GGA-PBE gives hexagonal W5MoN6 (tungsten molybdenum nitride) in P-6m2, #187 ((0001)-plane biaxial strain: +1.5%, cell clamped out of plane) a calculated VBM–CBM gap of 0.00 eV. GW (G0W0@PBE) gives A-type Lu2O3 in P-3m1, #164 (remark: doubtful) a calculated VBM–CBM gap of 4.20 eV. Experiment gives Lu2O3 (Ia-3) a band gap of 5.5 eV (optical edge). r2SCAN+rVV10 predicts that hexagonal HgSnSeTe in P-6m2, #187 has a calculated VBM–CBM gap of 0.00 eV. GGA-PBE predicts that α′-NaV2O5 (input structure: Pmmn, No. 59) has a calculated VBM–CBM gap of 0.37 eV. Measurements on NaV2O5 (Pmmn) find an optical gap of 0.9 eV (single crystal, 300 K, ellipsometry). GGA-PBEsol predicts that tetragonal Sr2AlNbO6 (strontium aluminum niobium oxide) in P4/mmm, #123 (-2% equibiaxial strain in (100)) has a calculated VBM–CBM gap of 0.45 eV. LDA predicts that rhombohedral InScO3 (indium scandium oxide) in R3m, #160 (using the InAlO3 cell parameters) has a calculated VBM–CBM gap of 3.25 eV. PBE+D3(BJ) gives trigonal TiS2 (titanium sulfide) in P-3m1, #164 (+2.25% axial strain along [11-20] at fixed cross-section) a calculated VBM–CBM gap of 0.00 eV. In experiments on unstrained TiS2 (1T, P-3m1), the band gap is 0.17 eV. LDA gives CuAu-ordered In0.5Ga0.5Sb (-1.6% [100] uniaxial strain) a calculated VBM–CBM gap of 0.00 eV. Experimentally, unstrained In0.5Ga0.5Sb (alloy, F-43m) has a band gap of 0.43 eV. GGA-PBE gives Sr2ZrMnO6 in P4/mmm (remark: not the ground state) a calculated VBM–CBM gap of 0.00 eV. GGA-PBE predicts that tetragonal ordered Cd0.5Hg0.5S in P4/mmm, #123 (using the MgHgS2 cell parameters) has a calculated VBM–CBM gap of 0.00 eV. HSE06@PBE gives scheelite-type ZrGeO4 a calculated VBM–CBM gap of 5.98 eV. GGA-PBE predicts that monoclinic Sb2RuAlO6 in C2/m, #12 (at 12 gigapascals) has a calculated VBM–CBM gap of 0.00 eV. GLLB-SC gives h-BN in P63/mmc, #194 (-0.8% [11-20] uniaxial strain) a calculated VBM–CBM gap of 6.37 eV. In the lab, unstrained BN (hexagonal, P63/mmc) shows a band gap of 6.4 eV (approximate). GGA-PBEsol gives rhombohedral Al2CS in R3m, #160 (-3.6% equibiaxial strain in (0001)) a calculated VBM–CBM gap of 0.48 eV. PBE+D3(BJ) predicts that monoclinic AsPN2Cl4 in Cm, #8 (+4.5% [010] uniaxial strain) has a calculated VBM–CBM gap of 2.90 eV. SCAN gives tetragonal CoPd2Si6 (cobalt palladium silicide) in I4/mmm, #139 a calculated VBM–CBM gap of 0.00 eV. HSEsol predicts that HfTiZr2O8 in I-42m has a calculated VBM–CBM gap of 5.03 eV. rSCAN gives Al4P2BiSb in Pmm2 a calculated VBM–CBM gap of 0.50 eV. HSE gives orthorhombic HfZrTi2O8 (hafnium zirconium titanium oxide) in C222, #21 (+3% [010] uniaxial strain) a calculated VBM–CBM gap of 3.86 eV. PBE0@PBE gives trigonal MgCdZn2O4 (magnesium cadmium zinc oxide) in P3m1, #156 (+1.5% equibiaxial strain in (11-20)) a calculated VBM–CBM gap of 2.70 eV. rSCAN gives trigonal Al2NP in P3m1, #156 (+1% equibiaxial strain in (0001)) a calculated VBM–CBM gap of 0.00 eV. GW (G0W0@PBE) gives YNbO4 in P-4m2 a calculated VBM–CBM gap of 2.87 eV. In experiments on YNbO4 (C2/c), the optical gap is 4.4 eV (luminescence excitation spectrum). GGA-PBE gives trigonal Sr2SbCl in P3m1, #156 (using the Ca2SbCl cell parameters) a calculated VBM–CBM gap of 1.21 eV. HSEsol predicts that orthorhombic TiSiO4 in Cmmm, #65 ((001)-plane biaxial strain: +1.5%, cell clamped out of plane) has a calculated VBM–CBM gap of 2.59 eV. GFN1-xTB (tight binding) predicts that AlB3N4 in Pmm2 (remark: doubtful: it relaxed to a cell whose proportions differ from the given one's by over 8%) has a calculated VBM–CBM gap of 0.77 eV. HSE06@PBE predicts that trigonal Cd2ZnS2Se in P3m1, #156 (+1.5% equibiaxial strain in (0001)) has a calculated VBM–CBM gap of 1.64 eV. r²SCAN predicts that Pt2Mo-type VNi2 (-0.5% equibiaxial strain in (100)) has a calculated VBM–CBM gap of 0.00 eV. r²SCAN gives KNaNiF4 in Fmm2 (at 7.5 GPa) a calculated VBM–CBM gap of 3.48 eV. LDA gives tetragonal ordered SnS0.5Te0.5 in P4/nmm, #129 (at 3 gigapascals) a calculated VBM–CBM gap of 0.00 eV. GW (G0W0@PBEsol) predicts that NaBeAs in P63/mmc has a calculated VBM–CBM gap of 2.03 eV. PBE0 gives trigonal ordered Sc0.5Al0.5N in P3m1, #156 a calculated VBM–CBM gap of 5.32 eV. LAK predicts that CdZn3O4 in Cm (+2% biaxial strain in the (100) plane) has a calculated VBM–CBM gap of 0.98 eV. When CdZn3O4 (alloy, P63mc) is measured, the band gap is 2.46 eV (film, near-band-edge luminescence).